Simulation summary

When FeSi-type RuSi (P213) (+1.5% biaxial strain in the (001) plane) is calculated with PBE (remark: without LO-TO splitting), the highest-frequency Γ mode without LO–TO splitting is 432 cm^-1.
When Al3NP2 (I-4m2) is calculated with SevenNet-l3i5 (machine-learned potential) (remark: without LO-TO splitting), the highest-frequency Γ mode without LO–TO splitting is 505 cm^-1.
When Al2CS (R3m) (+2% uniaxial strain along [11-20]) is calculated with PBE (remark: without LO-TO splitting), the highest-frequency Γ mode without LO–TO splitting is 716 cm^-1.
When CsCl-type LiAg (Pm-3m) (+2% uniaxial strain along [110], other dimensions held) is calculated with PBEsol (remark: without LO-TO splitting), the highest-frequency Γ mode without LO–TO splitting is 342 cm^-1.
When wurtzite InAs (P63mc) (-0.5% biaxial strain in the (0001) plane) is calculated with GFN1-xTB (tight binding) (remark: without LO-TO splitting), the highest-frequency Γ mode without LO–TO splitting is 234 cm^-1. In the lab, InAs (P63mc) shows a highest zone-centre phonon of 217.2 cm⁻¹ (nanostructure, 78 K, Raman scattering).
We ran PET-OMat-S (machine-learned potential) on N2NbTa (P4/mmm, #123) (remark: without LO-TO splitting) and found that its highest-frequency Γ mode without LO–TO splitting is 432 cm^-1.
We ran MACE-MPA-0 (machine-learned potential) on W4Ta3 (C2/m) (remark: without LO-TO splitting) and found that its highest-frequency Γ mode without LO–TO splitting is 190 cm^-1.
When α-cesium chloride (Pm-3m, #221) is calculated with PBE (remark: without LO-TO splitting), the highest-frequency Γ mode without LO–TO splitting is 75 cm^-1. In the lab, CsCl (Pm-3m) shows a highest zone-centre phonon of 101 cm⁻¹ (film, far-infrared transmission).
When Al2SeTe (R3m, #160) is calculated with PET-OMat-S+D3(BJ) (machine-learned potential) (remark: without LO-TO splitting), the highest-frequency Γ mode without LO–TO splitting is 440 cm^-1.
We ran PBEsol on AuLa (Cmcm, #63) (at 1 GPa) (remark: without LO-TO splitting) and found that its highest-frequency Γ mode without LO–TO splitting is 125 cm^-1.
We ran PBEsol on O4SiSn (Pmn2_1, #31) (+1.5% biaxial strain in the (100) plane) (remark: without LO-TO splitting) and found that its highest-frequency Γ mode without LO–TO splitting is 828 cm^-1.
When C5Ta3W2 (C2/m, #12) is calculated with PET-OMat-S (machine-learned potential) (remark: without LO-TO splitting), the highest-frequency Γ mode without LO–TO splitting is 672 cm^-1.
When vacancy-ordered double perovskite rubidium hexachlorotellurate is calculated with PET-OMat-S (machine-learned potential) (remark: without LO-TO splitting), the highest-frequency Γ mode without LO–TO splitting is 279 cm^-1. Experimentally, it has a highest zone-centre phonon of 300 cm⁻¹ (powder, Raman).
We ran PBEsol on CdHgSeTe (P3m1, #156) (remark: without LO-TO splitting) and found that its highest-frequency Γ mode without LO–TO splitting is 175 cm^-1.
We ran PBEsol on wurtzite magnesia (remark: without LO-TO splitting) and found that its highest-frequency Γ mode without LO–TO splitting is 526 cm^-1. As measured, MgO (rocksalt, Fm-3m) has a highest zone-centre phonon of 396.5 cm⁻¹ (single crystal, 295 K, infrared reflectance).
We ran MACE-MPA-0 (machine-learned potential) on AlCuPt2 (P4/mmm, #123) (remark: without LO-TO splitting) and found that its highest-frequency Γ mode without LO–TO splitting is 249 cm^-1.
When B2 RuSc (-1.5% uniaxial strain along [110]) is calculated with SevenNet-l3i5 (machine-learned potential) (remark: without LO-TO splitting), the highest-frequency Γ mode without LO–TO splitting is 186 cm^-1.
We ran SevenNet-l3i5+D3(BJ) (machine-learned potential) on rhombohedral molybdenum(IV) sulfide (remark: without LO-TO splitting) and found that its highest-frequency Γ mode without LO–TO splitting is 460 cm^-1. When MoS2 (P63/mmc) is measured, the highest zone-centre phonon is 470 cm⁻¹ (300 K, infrared reflectivity).
When InBN2 (P3m1) is calculated with LAK (remark: without LO-TO splitting), the highest-frequency Γ mode without LO–TO splitting is 1155 cm^-1.
We ran SevenNet-l3i5 (machine-learned potential) on LaO6Sc2Y (Pm, #6) (remark: without LO-TO splitting) and found that its highest-frequency Γ mode without LO–TO splitting is 649 cm^-1.
We ran PBEsol on Li3Zn (Fm-3m, #225) (on the lattice of Li3Au) (remark: without LO-TO splitting) and found that its highest-frequency Γ mode without LO–TO splitting is 396 cm^-1.
We ran PBE on orthorhombic perovskite barium titanium oxide (+3% uniaxial strain along [010]) (remark: without LO-TO splitting) and found that its highest-frequency Γ mode without LO–TO splitting is 574 cm^-1. Experimentally, unstrained BaTiO3 (Amm2) has a highest zone-centre phonon of 532 cm⁻¹ (Raman scattering).
We ran PBEsol on C2Cd2Nb (Imm2, #44) (remark: without LO-TO splitting) and found that its highest-frequency Γ mode without LO–TO splitting is 677 cm^-1.
We ran GFN1-xTB (tight binding) on Ga3Al2As4Sb (R3m) (remark: without LO-TO splitting) and found that its highest-frequency Γ mode without LO–TO splitting is 339 cm^-1.
When PtBi4 (P4/nbm) is calculated with PBE (remark: without LO-TO splitting), the highest-frequency Γ mode without LO–TO splitting is 101 cm^-1.
When hcp osmium (+2% uniaxial strain along [11-20], other dimensions held) is calculated with PBEsol (remark: without LO-TO splitting), the highest-frequency Γ mode without LO–TO splitting is 215 cm^-1.
We ran r²SCAN on C2HfSi (P3m1, #156) (-1.5% biaxial strain in the (11-20) plane) (remark: without LO-TO splitting) and found that its highest-frequency Γ mode without LO–TO splitting is 894 cm^-1.
When cesium lead trifluoride (Pm-3m, #221) (on the lattice of CsCaF3) is calculated with WC (remark: without LO-TO splitting), the highest-frequency Γ mode without LO–TO splitting is 440 cm^-1.
When Pb2SSe (R-3m, #166) (+3% biaxial strain in the (11-20) plane) is calculated with PET-OMAD-S (machine-learned potential) (remark: without LO-TO splitting), the highest-frequency Γ mode without LO–TO splitting is 177 cm^-1.
When Al3NiPt (P3m1, #156) is calculated with SevenNet-0 (machine-learned potential) (remark: without LO-TO splitting), the highest-frequency Γ mode without LO–TO splitting is 314 cm^-1.
We ran PET-OMat-S (machine-learned potential) on a nanosheet of In2SSe (remark: without LO-TO splitting) and found that its highest-frequency Γ mode without LO–TO splitting is 258 cm^-1.
When CsLiNb2O6 (R3) is calculated with MACE-MPA-0+D3(BJ) (machine-learned potential) (remark: without LO-TO splitting), the highest-frequency Γ mode without LO–TO splitting is 767 cm^-1.